[DFT (PBEsol)] ordered Sc0.625Al0.375N in Cmm2, orthorhombic: lattice parameter along the a axis = 6.111 angstrom, cell length b = 8.732 angstrom, lattice constant c = 6.107 angstrom
[DFT (r2SCAN)] Sn2PbSiGe4 in Pm: lattice parameter along the a axis = 7.021 angstrom, cell length b = 4.253 angstrom, lattice constant c = 7.367 angstrom, lattice parameter β (conventional cell) = 90.03 degrees
[DFT (r2SCAN)] vacancy-ordered double perovskite Rb2TeBr6 in Fm-3m, Cs substituting for Rb, 1 in 8: lattice parameter along the a axis = 10.89 angstrom, average distance from the dopant site to its 12 nearest neighbors = 3.885 angstrom, relative change in mean atomic volume = 0.705 %
[DFT (LDA)] AlN, Ge_Al defect in a sheet, 1/16 substitution: lattice parameter along the a axis = 3.102 angstrom, vertical distance between the top and bottom atoms = 0.000 angstrom, average distance from the dopant site to its 3 nearest neighbors = 1.787 angstrom, areal strain based on area per atom = 0.280 %
[DFT (PBEsol)] PbSiGe2 in R3m, rhombohedral: lattice parameter along the a axis = 4.168 angstrom, lattice constant c = 20.77 angstrom
[PBE+D3(BJ)] SnTi2TaSe8 in P2/m, monoclinic: lattice parameter along the a axis = 6.420 angstrom, cell length b = 3.559 angstrom, lattice constant c = 11.81 angstrom
[DFT (PBE)] ordered Sn0.25Ge0.375Si0.375 in P1, triclinic, Al_Sn defect (next to 3 Si and 1 Sn), 1/8 substitution: lattice parameter along the a axis = 4.124 angstrom, cell length b = 7.167 angstrom, lattice constant c = 7.175 angstrom, average distance from the dopant site to its 4 nearest neighbors = 2.507 angstrom, relative change in mean atomic volume = -1.213 %
[DFT (PBEsol)] AlCuNi, thin film exposing the (110) face, ~12 Å thick: lattice parameter along the a axis = 4.127 angstrom, cell length b = 8.242 angstrom, mean NN distance = 2.426 angstrom, vertical distance between the top and bottom atoms = 10.50 angstrom
[DFT (r2SCAN)] SnGe2SiO8 in C2/m, monoclinic: lattice parameter along the a axis = 8.783 angstrom, cell length b = 5.852 angstrom, lattice constant c = 4.470 angstrom
[DFT (PBEsol)] BaAg5 in P6/mmm, Zn substituting for Ag (6-fold site), under -0.8% of biaxial strain in the (0001) plane, 6.67% Zn: lattice parameter along the a axis = 5.687 angstrom, lattice constant c = 4.557 angstrom, average distance from the dopant site to its 6 nearest neighbors = 2.761 angstrom, relative change in mean atomic volume = -1.181 %
[DFT (PBE)] LiNa2F3 in P-3m1, trigonal: lattice parameter along the a axis = 3.182 angstrom, lattice constant c = 7.876 angstrom, crystallographic density Dx = 2.642 g/cm³, mean NN distance = 2.235 angstrom, shortest interatomic distance = 2.158 angstrom
[DFT (PBEsol)] Au2SrO4 in I4_1/a, tetragonal: lattice parameter along the a axis = 6.177 angstrom, lattice constant c = 10.15 angstrom [observed: a = 6.182, c = 10.17 Å (diffraction)]
[DFT (PBE)] InAlPAs in Pm: lattice parameter along the a axis = 5.836 angstrom, cell length b = 4.124 angstrom, lattice constant c = 12.38 angstrom
[DFT (PBEsol)] W3TaC4 in Pmm2, orthorhombic, Se_C defect (next to 2 Ta and 4 W), 1/16 substitution: lattice parameter along the a axis = 2.952 angstrom, cell length b = 5.767 angstrom, lattice constant c = 5.123 angstrom, average distance from the dopant site to its 6 nearest neighbors = 2.375 angstrom, relative change in mean atomic volume = 3.323 %
[DFT (PBEsol)] MoCoSi4 in Cmmm, orthorhombic: lattice parameter along the a axis = 4.441 angstrom, cell length b = 7.621 angstrom, lattice constant c = 4.498 angstrom, crystallographic density Dx = 5.829 g/cm³, mean NN distance = 2.517 angstrom, Co–neighbour distance averaged over the 10 closest atoms = 2.563 angstrom
[DFT (PBEsol)] AgAlTe2 in Pm, Ni substituting for Ag (site 2 of 4), 1 in 8: lattice parameter along the a axis = 7.408 angstrom, cell length b = 7.724 angstrom, lattice constant c = 7.405 angstrom, average distance from the dopant site to its 5 nearest neighbors = 2.480 angstrom, relative change in mean atomic volume = -1.829 %